Calculations on α-ThC2 (C2/c) with rev-vdW-DF2 yield a cell length a of 6.709 Å, a cell length b of 4.243 Å, a length of lattice vector c of 6.694 Å and a ∠(a, c) of 103.87 °. Experiment gives it a = 6.691, b = 4.231, c = 6.744 Å (monoclinic C2/c, powder, on the paper's own axes).